Computed values

According to r²SCAN+rVV10, CdMnTe2 (Pmm2, no. 25) (using the CdZnTe2 cell parameters) has a maximum local spin moment of 4.537 μB.
At the PBEsol+SOC level, ZrVBr6 (P-31m, no. 162) (under 1.5 GPa) shows a maximum local spin moment of 2.336 μB and a largest orbital moment magnitude on any atom of 0.004 μB.
According to optB86b-vdW, Cu2MnSiS3Te (Cm, no. 8) (remark: not the ground state) has a maximum local spin moment of 4.136 μB.
In experiments on PVO4 (Cmcm), the ordered moment is 0.8 μB (for V, 2 K, neutron powder diffraction). At the PBEsol+SOC level, PVO4 (I4_1/amd, no. 141) shows a maximum local spin moment of 1.896 μB and a largest orbital moment magnitude on any atom of 0.063 μB.
At the DFT (PBEsol) level, Cs2KMoBr6 (Fm-3m, no. 225) shows a maximum local spin moment of 2.234 μB.
According to PBEsol+SOC, Cs2MnF5 (P4/mmm, no. 123) has a maximum local spin moment of 3.579 μB and a largest orbital moment magnitude on any atom of 0.033 μB.
At the DFT (PBEsol) level, ZnRh2 (Fd-3m) (on the lattice of MgRh2) shows a maximum local spin moment of 0.000 μB.
At the r²SCANh level, FrOsF6 (R-3m) (+1% biaxial strain in the (10-10) plane) shows a maximum local spin moment of 1.709 μB, a strain energy of 0.345 meV atom⁻¹ and an average in-plane stress (tensile positive) of 0.272 GPa.